First-principles data

GaHgZnV (Pmmm) by DFT (PBEsol) → average DOS within approximately ±0.4 eV of the Fermi level 0.630 states/eV per atom
W3TaS5Te3 (Pm) by rev-vdW-DF2 → average DOS within approximately ±0.4 eV of the Fermi level 0.350 states/eV per atom
In3Al3P5Sb (P3m1), +3% biaxial strain in the (10-10) plane by r²SCAN+D3(BJ) → average DOS within approximately ±0.4 eV of the Fermi level 0.083 states/eV per atom
In2Pu (Cmmm), +0.75% biaxial strain in the (100) plane by PBEsol+SOC (remark: not the ground state) → average DOS within approximately ±0.4 eV of the Fermi level 1.933 states/eV per atom, highest spin magnetic moment among all atomic sites 4.752 μ_B, magnitude of the largest atomic orbital magnetic moment 2.340 μ_B
Al5NbTi6 (P2/m), +4.5% shear strain between [100] and [010] by DFT (PBEsol) → average DOS within approximately ±0.4 eV of the Fermi level 0.842 states/eV per atom, strain energy per atom 9.065 meV per atom, shear stress τ 4.029 GPa
ordered Hf0.8Zr0.2Se1.6Te0.4 (P3m1) by rVV10 → average DOS within approximately ±0.4 eV of the Fermi level 0.201 states/eV per atom
Cr10WRe (P-1), +3% biaxial strain in the (001) plane, other dimensions held by DFT (r2SCAN) → average DOS within approximately ±0.4 eV of the Fermi level 0.808 states/eV per atom, average in-plane stress (tensile positive) 17.43 GPa
Ti3GeN2 (P63/mmc), -2.25% biaxial strain in the (11-20) plane by DFT (r2SCAN) → average DOS within approximately ±0.4 eV of the Fermi level 0.437 states/eV per atom, strain energy per atom 16.40 meV per atom, average in-plane stress (tensile positive) -9.943 GPa
Rh2USi2 (I4/mmm), +3.6% biaxial strain in the (110) plane by DFT (PBEsol) → average DOS within approximately ±0.4 eV of the Fermi level 1.559 states/eV per atom, highest spin magnetic moment among all atomic sites 1.843 μ_B, strain energy per atom 50.99 meV per atom, average in-plane stress (tensile positive) 12.97 GPa [experiment: unstrained Rh2USi2 (I4/mmm): ordered moment 1.96 μB (powder, for U, 4.2 K, neutron diffraction)]
Zn4ScZr (P63mc) by DFT (PBEsol) → average DOS within approximately ±0.4 eV of the Fermi level 0.946 states/eV per atom, polycrystalline shear modulus in the Voigt-Reuss-Hill approximation 59.20 GPa, VRH-averaged elastic modulus E 149.5 GPa, single-crystal elastic constant C11 186.3 GPa, single-crystal elastic constant C12 70.69 GPa, single-crystal elastic constant C13 61.22 GPa
ZrTi7N4 (Amm2), +2.4% uniaxial strain along [100], other dimensions held by DFT (r2SCAN) → average DOS within approximately ±0.4 eV of the Fermi level 0.498 states/eV per atom, strain energy per atom 9.365 meV per atom, uniaxial normal stress (compression negative) 9.705 GPa
GaW3C2 (P63/mmc), at 16 GPa by DFT-LDA → average DOS within approximately ±0.4 eV of the Fermi level 0.587 states/eV per atom